First-principles data

We ran PET-MAD-S 1.6 (machine-learned potential) on BaNiS2 (P4/nmm) (under uniaxial strain of -2% in the [110] direction) and found that its average volume per atom is 21.3 Å³ per atom. Experimentally, unstrained BaNiS2 (P4/nmm) has a volume of 21.82 Å³/atom (diffraction).